{"compound": "VW2Si6", "space_group": "Immm", "method": "r²SCAN", "volume per atom [Å³ per atom]": 13.2}
{"compound": "RuSiTi", "space_group": "Pnma, orthorhombic", "system": "-2% [010] uniaxial strain", "method": "HSE", "volume per atom [Å³ per atom]": 14.2, "lab value": "unstrained RuSiTi (Ima2): volume = 14.16 Å³/atom (diffraction)"}
{"compound": "AsMg2O6Y", "space_group": "R3, rhombohedral", "system": "R3 ordering, 100% unlike pairs", "method": "HSE", "volume per atom [Å³ per atom]": 10.8}
{"compound": "Al4Ga2InP10Sc3", "space_group": "C2, monoclinic", "method": "GGA-PBEsol", "volume per atom [Å³ per atom]": 22.2}